DFT results

According to HSE06 hybrid DFT, LaCuHgAu (C2/m) (SL with (m, n) = (2, 2)) has an atomic volume of 22.9 Å³ per atom.
According to r2SCAN meta-GGA, PbSn2S2Se (Cmc2_1) has an atomic volume of 28.0 Å³ per atom.
At the r2SCAN meta-GGA level, PbSeS (P2_12_12) (SL with (m, n) = (2, 2)) shows an atomic volume of 30.1 Å³ per atom.
At the PET-MAD-S 1.6 (machine-learned potential) level, ordered Nb2Se1.5S1.5 (P-1) (SL with (m, n) = (2, 2)) shows an atomic volume of 19.6 Å³ per atom.
According to DFT (PBEsol), ordered CsPbAs0.5P0.5 (R3m) (SL with (m, n) = (2, 2)) has an atomic volume of 35.6 Å³ per atom.
According to DFT (PBEsol), VCr2 (Fd-3m) has an atomic volume of 12.1 Å³ per atom.
At the r2SCAN meta-GGA level, ordered Ba0.5Sr0.5O2 (C2/m) (SL with (m, n) = (1, 1)) (remark: doubtful: two programs disagree under PBEsol) shows an atomic volume of 15.3 Å³ per atom.
At the r2SCAN+D3(BJ)-ATM level, Au2InSn (P-3m1) (SL with (m, n) = (2, 2)) shows an atomic volume of 22.2 Å³ per atom.
According to PET-MAD-S 1.6 (machine-learned potential), LaYIr2As2 (Pmm2) (SL with (m, n) = (2, 2)) has an atomic volume of 21.2 Å³ per atom.
According to HSE06+D3(BJ), ordered Zr0.5Ti0.5SeS (Cm) (SL with (m, n) = (1, 1)) has an atomic volume of 20.9 Å³ per atom.
According to PET-MAD-S 1.6 (machine-learned potential), TiWRu6Al4 (Pmma) (SL with (m, n) = (2, 2)) has an atomic volume of 13.8 Å³ per atom.
According to PET-OMat-S (machine-learned potential), Fe2Ga (P-3m1) has an atomic volume of 12.5 Å³ per atom.
According to WC, CsCl-type MgY has an atomic volume of 26.5 Å³ per atom. Measurements on MgY (Pm-3m) find a volume of 27.37 Å³/atom (diffraction).
At the DFT (PBEsol) level, Ti2SnC MAX phase (P63/mmc) shows an atomic volume of 14.6 Å³ per atom.
At the MACE-MPA-0+D3(BJ) (machine-learned potential) level, wurtzite InAs shows an atomic volume of 28.8 Å³ per atom. When InAs (F-43m) is measured, the volume is 27.79 Å³/atom (diffraction).
According to HSE12s, TaWRu4In2 (R-3m) (SL with (m, n) = (1, 1)) has an atomic volume of 15.4 Å³ per atom.
At the GFN1-xTB (tight binding) level, ordered ZrMo0.5W0.5Se4 (Pm) (SL with (m, n) = (2, 2)) (remark: doubtful: it relaxed to a cell whose proportions differ from the given one's by over 8%) shows an atomic volume of 21.4 Å³ per atom.
At the DFT (PBEsol) level, MnWP2 (P6_3/mmc) shows an atomic volume of 13.2 Å³ per atom.
According to PET-OMAD-S (machine-learned potential), ZrRu2SiGe (Pmmn) (SL with (m, n) = (2, 2)) has an atomic volume of 15.8 Å³ per atom.
At the DFT (PBEsol) level, CoAuCuIn (P4_2/mmc) (remark: not the ground state; doubtful) shows an atomic volume of 14.5 Å³ per atom.
According to r2SCAN+rVV10, AlGaB2N3Sb (R3m) (SL with (m, n) = (1, 1)) has an atomic volume of 11.5 Å³ per atom.
According to PET-OMAD-S+D3(BJ) (machine-learned potential), CsK2Au3As2 (R-3m) has an atomic volume of 25.7 Å³ per atom.
At the r2SCAN meta-GGA level, Mg4La6GaSn (Cmmm) (SL with (m, n) = (1, 1)) shows an atomic volume of 30.4 Å³ per atom.
At the r2SCAN meta-GGA level, AuCu3 (I4/mmm) shows an atomic volume of 13.1 Å³ per atom. Measurements on AuCu3 (Pm-3m) find a volume of 13.08 Å³/atom (diffraction).